DFT results

According to PBE, SrSnNbTiO6 in F-43m (-1.5% biaxial strain in the (001) plane) has a density of states within about 0.2 eV of the Fermi level of 0.260 states/eV per atom, an energy relative to the unstrained cell of 6.825 meV/atom and a mean in-plane stress, positive in tension of -5.595 GPa.
According to r²SCAN, ScGaO3 in R32 has a calculated smallest direct gap of 4.598 eV.
At the PBE0@PBE level, Y2InGaO6 in P-6m2 shows a calculated band gap of 4.6 eV.
According to SevenNet-0 (machine-learned potential), HfMoN2 in P-6m2 has a formation energy of -1.1 eV/atom.
According to PBE, BeMn2Co5C2 in P4/mbm has a formation energy of 0.0 eV/atom.
According to PBEsol, Zr5CN4 in C2/m (+1.6% biaxial strain in the (100) plane, other dimensions held) has a density of states within about 0.2 eV of the Fermi level of 0.309 states/eV per atom, an energy relative to the unstrained cell of 11.34 meV/atom and a mean in-plane stress, positive in tension of 9.302 GPa.
According to PBE, HfGe2SiO8 in P3 (+2.4% biaxial strain in the (0001) plane) (remark: doubtful) has a hole mass (harmonic mean over directions) of 2.696 m_e.
According to r²SCAN, YTlO3 in R32 has a bulk modulus of 141 GPa.
In experiments on TiO2 (tetragonal), the bulk modulus is 206 GPa (293 K, polycrystal average from single-crystal data). According to LDA, cubic TiO2 in Fm-3m has a bulk modulus of 289 GPa.
At the HSE06@PBE level, KLiSe2 in P63/mmc shows a calculated smallest direct gap of 1.807 eV.
At the PBE level, CdHgZnTe3 in P3m1 shows a volume of 34 Å³/atom.
At the PBEsol level, KLiSnN2 in P-4m2 (-0.5% biaxial strain in the (100) plane) shows a lowest optical phonon at the zone centre (negative if imaginary) of 91.65 cm⁻¹.
According to PBE, an atomically thin sheet of TaWS4 has a density of states within about 0.2 eV of the Fermi level of 0.410 states/eV per atom.
At the PBEsol level, NaLaTi2O6 in P4/mmm (-1.6% uniaxial strain along [110]) shows a mean transverse strain of 0.444 %.
Measurements on unstrained CsCuCl3 (P6122) find a volume of 26.94 Å³/atom (diffraction). According to BLYP+D3, CsCuCl3 in C2221 (-0.5% biaxial strain in the (001) plane) has a volume of 29 Å³/atom.
At the PBEsol level, SrTi2SnO6 in Fm-3m shows a volume of 12 Å³/atom.
According to PBEsol, ferroelectric orthorhombic HfO2 (+2.4% biaxial strain in the (001) plane) has an electron effective mass of 1.83 m_e.
At the r²SCAN level, SnTi3CGe3 in Cm shows a density of states within about 0.2 eV of the Fermi level of 0.516 states/eV per atom.
At the rSCAN level, Sn2Ge3Pb7 in P3m1 shows a formation energy of 0.2 eV/atom.
According to PET-MAD-S 1.6 (machine-learned potential), LaAu3SiAl in P2/m (-3% uniaxial strain along [100]) has a volume of 19 Å³/atom.
As measured, BaTiO3 (P4mm) has a smallest direct gap of 3.05 eV (298 K, optical absorption). According to HSEsol, tetragonal perovskite BaTiO3 has a calculated smallest direct gap of 3.777 eV.
When GaAs (P63mc) is measured, the highest zone-centre phonon is 267 cm⁻¹ (nanostructure, Raman scattering at room temperature). According to GFN1-xTB (tight binding), wurtzite GaAs (-2% biaxial strain in the (10-10) plane) (remark: without LO-TO splitting) has a highest zone-center phonon of 228 cm-1.
At the PET-OMat-S (machine-learned potential) level, ordered CdS0.5Se0.5 in P-4m2 (+3% biaxial strain in the (001) plane) (remark: without LO-TO splitting) shows a highest zone-center phonon of 226 cm-1.
According to PET-MAD-S 1.6 (machine-learned potential), Mg5Cd3S8 in Cmm2 has a formation energy of -1.4 eV/atom.